compound  symmetry  theory  remark  result  measured
LiRuSn4  I4/mcm, no. 140  r2SCAN  -  ρ 7.80 g/cm^3; ΔE vs. competing phases -23 meV atom⁻¹; E_coh per atom 3.71 eV/atom; electronic DOS g(E_F) 0.37 per eV per atom  -
Na3AuV2O4  P-3m1, no. 164  PBE  -  net magnetization 0.00 Bohr magnetons per atom  -
CsMn2AsS  I4mm, no. 107  r2SCAN  -  largest atom-resolved magnetic moment 3.96 μB; magnetization 0.00 T; E(lowest non-FM order) − E(FM) -442 meV per magnetic atom  -
alpha-Mg3Bi2  P-3m1  r2SCAN  -  formation enthalpy -0.32 eV/atom  formation enthalpy = -150 kJ/mol (298 K, thermochemical tables)
K2BeC4  I-42d  HSE06  -  computed electronic band gap 4.80 eV  -
RbBa2IO6  P21/m  PBE  -  net magnetization 0.00 Bohr magnetons per atom  -
NaMnFeF8  Imm2  PBE  -  cell volume per atom 13.3 Å³ per atom  -
Mo6ReMn  I4/mmm, no. 139  a learned potential, on a structure that the potential relaxed and DFT didn't  -  MLIP-relaxed volume (no DFT relaxation) 15.09 Å³ per atom; formation energy from a machine-learning potential on its own relaxed structure without DFT relaxation 0.069 eV/atom; ML-potential decomposition energy (negative if stable, structure relaxed by the potential and not by DFT) 74 meV atom⁻¹  -
Ru2TaSb  I4/mmm  r2SCAN  -  ρ 13.12 g/cm^3; ΔE vs. competing phases 154 meV atom⁻¹; E_coh per atom 5.99 eV/atom; electronic DOS g(E_F) 0.29 per eV per atom  -
Eu2Pt2In  C2/c, no. 15  PBE  -  net magnetization 2.78 Bohr magnetons per atom  -
RbLu(SO4)2  P-3m1, no. 164  r2SCAN  -  formation enthalpy -2.23 eV/atom  -
NaCu6As2Se  Cm, no. 8  r2SCAN  -  net magnetization 0.00 Bohr magnetons per atom  -
MgAlSiN3  Cc  r2SCAN  -  cell volume per atom 10.5 Å³ per atom  -
scheelite SrWO4  I41/a  r²SCANh  -  computed electronic band gap 5.90 eV  -
vanadium(III) oxide hydroxide  Cmc21, no. 36  PBE  -  ρ 3.96 g/cm^3; ΔE vs. competing phases 31 meV atom⁻¹; E_coh per atom 5.26 eV/atom  VO(OH) (montroseite, Pnma): density = 4 g/cm³
LaNiSi  P4/nmm  r²SCAN+rVV10  -  net magnetization 0.00 Bohr magnetons per atom  -
ABW-type CsFeSiO4  -  r2SCAN  -  largest atom-resolved magnetic moment 3.70 μB; magnetization 0.00 T; E(lowest non-FM order) − E(FM) -21 meV per magnetic atom  -
LaAuZn  Pnma, no. 62  r2SCAN  -  cell volume per atom 22.8 Å³ per atom  -
K2VBr4F2  I4/mmm, no. 139  r²SCAN+U  -  largest atom-resolved magnetic moment 0.75 μB; magnetization 0.00 T; E(lowest non-FM order) − E(FM) -1 meV per magnetic atom  -
Ti3Sb  I4/mcm, no. 140  PBE  -  G 54 GPa; elastic modulus 139 GPa  -
Eu4Bi2O  I4/mmm, no. 139  r²SCAN+rVV10  the magnetic order is undecided  largest atom-resolved magnetic moment 6.82 μB; magnetization 1.61 T; absolute spin polarisation at the Fermi level 100 %; E(lowest non-FM order) − E(FM) 3 meV per magnetic atom  -
BeHF  P-1, no. 2  r²SCAN+rVV10  -  cell volume per atom 10.1 Å³ per atom  -
disodium ditungstate  C2, no. 5  r²SCAN+U  -  ρ 5.81 g/cm^3; ΔE vs. competing phases 35 meV atom⁻¹  -
Yb2CCl2  P-3m1, no. 164  the Hubbard-I limit (on PBEsol, with multiplets scaled to measurement)  -  E_CT (VB → 4f) 2.0 eV; lanthanide valence in the Hubbard-I approximation 3  -
GdCo2Ni2B4  Pmmn  r2SCAN  -  ρ 8.21 g/cm^3; E_coh per atom 5.69 eV/atom; electronic DOS g(E_F) 0.432 per eV per atom  -
BaPb6Ti7O21  P4mm, no. 99  r²SCAN+rVV10  -  cell volume per atom 12.6 Å³ per atom  -
K3RhF6  Fm-3m, no. 225  HSE06  -  computed electronic band gap 4.75 eV  -
FeVS2  P-3m1, no. 164  r2SCAN  -  G 50 GPa; elastic modulus 128 GPa  -
CsNbB2O6  Pmn21, no. 31  r²SCAN+rVV10  -  computed electronic band gap 3.73 eV  -
rock-salt BaTe  Fm-3m  AFQMC on the volume (with the RPA's size correction and r²SCAN+rVV10's curve)  -  V_0 (AFQMC) 43.10 Å³ per atom; bulk modulus from auxiliary-field quantum Monte Carlo 32 GPa  volume = 42.62 Å³/atom (diffraction), bulk modulus = 29.4 GPa (high-pressure x-ray diffraction)
Li2TiS3  C2/m, no. 12  PBE  -  ρ 2.65 g/cm^3; E_coh per atom 4.31 eV/atom  -
RaBaFeTeO6  C2/m  r²SCAN+U  -  largest atom-resolved magnetic moment 3.40 μB; magnetization 0.00 T; E(lowest non-FM order) − E(FM) -13 meV per magnetic atom  -